Simulation summary

crystal	space group	case	method	remark	result	experiment
SrMg2N2	P4mm	-1.5% uniaxial strain along [100]	TPSS	-	electron band mass 0.24 m_e	-
tetragonal TiNbSr2O6	#123	+0.8% uniaxial strain parallel to [001]	AM05	-	computed energy gap 0.00 eV	-
HfZrTiN3	P-6m2	-	DFT (LDA)	doubtful: it includes the strain energy of another functional's geometry	E_form -2.29 eV/atom	-
orthorhombic Ga8Ca3	#71	-	rev-vdW-DF2	doubtful: it includes the strain energy of another functional's geometry	E_form -0.45 eV/atom	-
trigonal ZnBeSeTe	#156	-3% (0001) biaxial strain	MACE-MPA-0 (machine-learned potential)	-	E(ε) − E(0) 15.67 meV/atom; average in-plane stress (tensile positive) -3.681 GPa	-
orthorhombic Sn2ZrGeO8	#35	-	DFT (r2SCAN)	-	computed energy gap 2.58 eV	-
trigonal Cu6TeSe5	#156	-2% (0001) biaxial strain	DFT-PBE	-	lattice parameter a 3.960 angstrom; unit cell dimension c 18.12 angstrom; crystallographic density D_x 6.098 g/cm3; mean nearest-neighbour (NN) spacing 2.405 angstrom; minimum first-shell coordination distance d_min of Cu 2.375 angstrom; maximum distance from Cu to its first-shell neighbors 2.534 angstrom	-
rhombohedral ordered Na0.5Li0.5TaO3	#146	-	DFT (LDA)	-	volume per atom 10.9 A^3/atom	-
orthorhombic Hf2GeO6	#71	-	DFT-PBEsol	-	electron band mass 0.50 m_e	-
zinc-blende GaP	-	+1.2% (001) biaxial strain	GFN1-xTB (tight binding)	-	volume per atom 22.8 A^3/atom	unstrained GaP (F-43m): volume = 20.24 Å³/atom (diffraction)
orthorhombic HfO2	#61	+2.4% (001) biaxial strain	DFT-PBE	-	average in-plane stress (tensile positive) 9.731 GPa	-
orthorhombic ordered Sr0.5Ca0.5TiO3	#63	+2% biaxial (001) strain at constant perpendicular cell length	DFT-PBEsol	-	computed minimum direct energy gap 1.969 eV	-
rock-salt TiO	-	-	DFT-PBEsol	-	volume per atom 9.5 A^3/atom	volume = 9.11 Å³/atom (diffraction)
MgCdIn4O8	F-43m	-	DFT-PBE	-	crystallographic density D_x 6.175 g/cm3; mean nearest-neighbour (NN) spacing 2.159 angstrom; lattice parameter a 9.200 angstrom; average of the 6 shortest interatomic distances from the In site 2.215 angstrom	-
orthorhombic PbLaLiP2	#47	-2.25% (001) biaxial strain	PET-OMat-S (machine-learned potential)	-	volume per atom 21.6 A^3/atom	-
trigonal Ga2InLuO6	#164	-3% (0001) biaxial strain	PET-OMat-S (machine-learned potential)	-	softest optical mode frequency at q = 0 (negative if unstable) 74.15 cm-1	-